DFT results

## rock-salt BaTe
PET-MAD-S 1.6 (machine-learned potential) results
mean atomic volume: 43.7 Å³/atom
experimental value: volume = 42.62 Å³/atom (diffraction)

## zinc-blende BeS, uniaxial ε_[110] = +2%, ε_⊥ = 0
r2SCAN meta-GGA results
nearest-neighbor distance averaged over all atoms: 2.115 angstrom
minimum first-shell distance around Be: 2.115 angstrom
longest Be–X distance (X = first-shell neighbor): 2.133 angstrom

## orthorhombic AlBNP [Pmc2₁], (001) plane strained biaxially by +3%
r2SCAN meta-GGA results
longest P–X distance (X = first-shell neighbor): 2.080 angstrom
relative change in the (001) interplanar spacing: -1.813 %

## Be2ZnCd3Te6 [P1]
SevenNet-0 (machine-learned potential) results
transverse acoustic velocity v_T in polycrystalline form: 1.504 km s⁻¹
θ_D from elastic constants: 162.3 K

## cubic AgCaCoH₆ [F4̄3m]
PET-OMat-S+D3(BJ) (machine-learned potential) results
lowest zone-centre optic mode frequency (negative when imaginary): 90.73 1/cm

## rhombohedral Zn₃S₂Te [R3m]
Stillinger-Weber (force field) results
elastic tensor component C44: 26.98 GPa
polycrystalline Poisson's ratio ν (Hill average): 0.344
aggregate compressional wave velocity V_P: 5.743 km s⁻¹
transverse acoustic velocity v_T in polycrystalline form: 2.801 km s⁻¹
θ_D from elastic constants: 329.9 K

## orthorhombic BeZnS₂ [Pmc2₁]
HSEsol results
remark: doubtful
conduction-band effective mass: 0.37 mₑ

## monoclinic Ga₂Te₅ [C2/m]
rVV10 results
bulk modulus K: 23 GPa

## orthorhombic SrRhNi [Imma]
DFT-LDA results
remark: doubtful: it includes the strain energy of another functional's geometry
formation energy from the elements: -0.16 eV atom⁻¹

## trigonal Ti₄Ga₂CN [P3̄m1]
GGA-PBEsol results
resistivity ρ at 300 K: 29.1 μΩ cm

## monoclinic Be₂Ge₂P₃Bi [C2]
HSE06 hybrid DFT results
mean atomic volume: 19.5 Å³/atom

## cubic NbIrCo₄ [F4̄3m]
GGA-PBEsol results
elastic tensor component C44: 110.3 GPa
max. atomic spin moment m_s: 1.374 μB
polycrystalline Poisson's ratio ν (Hill average): 0.309
aggregate compressional wave velocity V_P: 5.713 km s⁻¹
transverse acoustic velocity v_T in polycrystalline form: 3.004 km s⁻¹
θ_D from elastic constants: 437.4 K

## orthorhombic CdS [Cmc2₁]
GGA-PBEsol results
a-axis length: 4.133 angstrom
lattice parameter b: 7.157 angstrom
unit cell dimension c: 6.725 angstrom
density ρ: 4.824 g/cc
nearest-neighbor distance averaged over all atoms: 2.526 angstrom
average distance from S to its 4 nearest neighbors: 2.528 angstrom
experimental value: CdS (P63mc): density = 4.82 g/cm³ (300 K)

## monoclinic ordered Sr₀.₅Ca₁.₅SnO₄ [Pm]
r²SCAN+rVV10 results
calculated direct gap E_g,dir: 3.415 eV

## rhombohedral NbTa₂C₂ [R3̄m], in the unit cell of NbV₂C₂
r2SCAN meta-GGA results
mean density of states in a window of roughly ±0.2 eV centred on E_F: 0.260 states/eV per atom

## monoclinic Fe₂NiB₂ [P2/m]
HSE06 hybrid DFT results
mean density of states in a window of roughly ±0.4 eV centred on E_F: 0.312 states/eV per atom
near-E_F spin polarization: -48.16 %
max. atomic spin moment m_s: 3.025 μB

## orthorhombic CaS₂ [Immm]
N12 results
conduction-band effective mass: 0.35 mₑ

## wurtzite GaN [P63mc]
Stillinger-Weber (force field) results
mean atomic volume: 11.5 Å³/atom
experimental value: volume = 11.52 Å³/atom (diffraction)

## rhombohedral ordered In₀.₆Al₀.₄P₀.₈Sb₀.₂ [R3m], (0001) plane strained biaxially by +1.5%
PET-OMAD-S (machine-learned potential) results
strain energy E_s: 4.305 meV/atom
average of the two in-plane principal stresses (tension taken as positive): 1.805 GPa

## tetragonal Nb₄Rh [I4/m]
GGA-PBEsol results
mean atomic volume: 16.7 Å³/atom

## orthorhombic ordered Ta₁.₅Nb₁.₅C₂ [Amm2]
r2SCAN meta-GGA results
density ρ: 11.97 g/cc
nearest-neighbor distance averaged over all atoms: 2.317 angstrom
a-axis length: 3.156 angstrom
lattice parameter b: 8.735 angstrom
unit cell dimension c: 8.750 angstrom
average distance from Nb to its 4 nearest neighbors: 2.372 angstrom

## monoclinic PtNiAl₂ [Cm]
MACE-MPA-0 (machine-learned potential) results
mean atomic volume: 13.7 Å³/atom

## cubic BaAlF₆ [Fm3̄m]
DFT-LDA results
remark: without LO-TO splitting
highest-frequency Γ mode without LO–TO splitting: 625 1/cm

## monoclinic ordered AgAlS₁.₅Se₀.₅ [C2]
GGA-PBEsol results
conduction-band effective mass: 0.19 mₑ

## monoclinic ZrW₂S₅Se [Cm], under 3 GPa pressure
rVV10 results
remark: without LO-TO splitting
highest-frequency Γ mode without LO–TO splitting: 413 1/cm

## Sr2PtSe [P4/mmm]
GGA-PBEsol results
mean atomic volume: 28.9 Å³/atom

## hexagonal Mg₂ScZn₆ [P6/mmm]
SevenNet-l3i5 (machine-learned potential) results
VRH shear modulus G: 18.44 GPa
E_Hill: 50.31 GPa
elastic tensor component C11: 107.0 GPa
elastic tensor component C12: 62.86 GPa
elastic tensor component C13: 38.01 GPa
elastic tensor component C33: 80.02 GPa

## rhombohedral Ca₃W₂O₉ [R3̄m]
SOGGA results
calculated direct gap E_g,dir: 2.360 eV

## D022 VPd3 [I4/mmm], +4.5% shear strain between [100] and [001]
PBEsol+DMFT results
largest lasting magnetic moment of any d shell in the paramagnetic regime: 1.085 μB
largest instantaneous d-shell magnetic moment: 2.213 μB
mass enhancement m*/m: 1.843

## orthorhombic YSc₂In₂N₅ [Imm2]
PET-OMat-S (machine-learned potential) results
remark: without LO-TO splitting
highest-frequency Γ mode without LO–TO splitting: 577 1/cm

## tetragonal La₄P₃Se [I4/mmm]
LAK results
formation energy from the elements: -1.97 eV atom⁻¹

## tetragonal CsRbGeBr₄ [I4mm], (110) plane strained biaxially by +1%
MACE-MPA-0+D3(BJ) (machine-learned potential) results
mean atomic volume: 38.6 Å³/atom